Calculated properties

Calculations on Fr2KBiH2F4 [I4/mmm] with HSE06 yield a calculated minimum direct band gap of 3.416 eV.

With SevenNet-l3i5 (machine-learned potential), we obtain for LaAuO3 [R-3c] an E_form of -1.63 eV per atom.

Calculations on hcp Cd (at 1.5 GPa) with HSE06 yield a calculated band-gap energy of 0.00 eV. When Cd (P63/mmc) at ambient pressure is measured, the band gap is 0 eV (a metal, no gap).

Calculations on ZrTiTe4 [C2/m] (+2.4% uniaxial strain along [100]) with rVV10 yield a density of states within about 0.2 eV of the Fermi energy of 0.410 states/eV per atom, a strain energy per atom of 1.741 meV atom⁻¹ and a uniaxial stress (+ tensile, − compressive) of 0.706 GPa.

Calculations on TiZr5C3 [R3] with PBEsol yield a min. optical phonon freq. at Γ (imag. as negative) of 168.0 cm⁻¹, a 300 K lattice-scattering resistivity in the basal plane of 36.52 μΩ cm, a phonon-limited electrical resistivity ρc at room temperature of 61.72 μΩ cm, an electron-phonon coupling parameter of 0.248 and a mean free path le of conduction electrons at room temperature of 6.088 nm.

With vdW-DF2, we obtain for VNO2F6 [Cmmm] (at 3 GPa) a volume per atom of 11.3 Å³ per atom.

Calculations on SbF3 [Ama2] with r²SCAN+D3(BJ) yield a volume per atom of 15.9 Å³ per atom. Measurements on SbF3 (Ama2) find a volume of 16.76 Å³/atom (diffraction).

Calculations on CsAuS2 [P4/mbm] (on the lattice of RbAuS2) with r²SCAN+D3(BJ) yield a calculated minimum direct band gap of 1.677 eV.